[DFT (PBE)] SnGe3O8 in Cmmm (remark: doubtful): static dielectric constant κ = 16
[DFT-LDA] ordered Mg0.75Zn0.25O in P4/mmm: static dielectric constant κ = 12
[DFT (PBEsol)] NaBiS2 in R-3m: static dielectric constant κ = 39
[DFT (PBE)] RbH (rubidium hydride) in Fm-3m, on the lattice of KH: static dielectric constant κ = 7
[DFT (PBEsol)] Rb2Ni3S4 in Fmmm, -1.5% uniaxial strain along [010] (remark: doubtful): static dielectric constant κ = 10
[PBE+D3(BJ)] Sb2S3 in C2/m (remark: doubtful): static dielectric constant κ = 46 [expt.: Sb2S3 (stibnite, Pnma): static permittivity = 15 (in the basal plane, 298 K, at 1 kHz)]
[DFT (PBEsol)] wurtzite cadmium(II) sulfide in P63mc, +2.4% biaxial strain in the (11-20) plane (remark: doubtful): static dielectric constant κ = 10 [expt.: unstrained CdS (P63mc): static permittivity = 9.02 (single crystal, 300 K, component for shear acoustic mode)]
[DFT (PBEsol)] ordered AlP0.5As0.5 in R3m, +3.6% biaxial strain in the (0001) plane, other dimensions held: static dielectric constant κ = 12
[DFT (PBEsol)] alpha-gallia: static dielectric constant κ = 15 [expt.: Ga2O3 (alpha, corundum, R-3c): static permittivity = 18.01 (film, along c, 300 K, infrared ellipsometry with LST relation)]
[r2SCAN meta-GGA] BeZn2SSe2 in P3m1: static dielectric constant κ = 9
[DFT-LDA] ordered Mg0.25Cd0.25Zn0.5O in Pmm2, -1% biaxial strain in the (100) plane (remark: doubtful): static dielectric constant κ = 9
[DFT (PBE)] GaN (gallium(III) nitride), +5.4% shear strain between [0001] and [11-20]: static dielectric constant κ = 11 [expt.: unstrained GaN (P63mc): static permittivity = 9 (300 K)]